1. stishovite (silica), substitutional nitrogen on the oxygen site, 1 in 16: PBEsol lattice parameter a 4.204 Å, c-axis length 2.693 Å, mean distance between the dopant and its 3 nearest neighbours 1.804 Å, relative change in mean atomic volume 0.864 %
2. Ga3AlAs2Sb2 [Pmm2]: PBE lattice parameter a 4.236 Å, length of lattice vector b 4.239 Å, c-axis length 11.96 Å
3. Ta2Mo [Fmmm]: PBE lattice parameter a 3.243 Å, length of lattice vector b 4.734 Å, c-axis length 13.59 Å, crystal density 14.58 g/cc, mean distance to the closest neighbouring atom 2.739 Å, shortest interatomic distance 2.739 Å
4. Cu2H2OS [Pm], substitutional arsenic on the sulfur site, under +0.8% of biaxial strain in the (001) plane (on the ordered crystal's own axes), 1 in 4: PBE lattice parameter a 4.328 Å, length of lattice vector b 3.790 Å, c-axis length 4.407 Å, average distance from the dopant site to its nearest neighbor 1.561 Å, relative change in mean atomic volume 1.234 %
5. InGaSc2N4 [P3m1], substitutional tin on the gallium site, 1 in 4: PBEsol lattice parameter a 3.470 Å, c-axis length 10.75 Å, mean distance between the dopant and its 4 nearest neighbours 2.151 Å, relative change in mean atomic volume 2.201 %
6. gamma-LiV2O5, substitutional molybdenum on the vanadium site (8-fold site), 1 in 8: r²SCAN lattice parameter a 7.460 Å, length of lattice vector b 6.652 Å, c-axis length 7.594 Å, average distance from the dopant site to its nearest neighbor 1.790 Å, relative change in mean atomic volume 0.652 %
7. Ga3SbAs2 [P3m1]: PBEsol lattice parameter a 4.114 Å, c-axis length 20.15 Å
8. La2Cu2In [P4/mbm]: PBE lattice parameter a 7.912 Å, c-axis length 3.931 Å, crystal density 7.013 g/cc, mean distance to the closest neighbouring atom 2.881 Å, shortest interatomic distance 2.593 Å; vs experiment: a = 7.808, c = 4.001 Å (X-ray diffraction)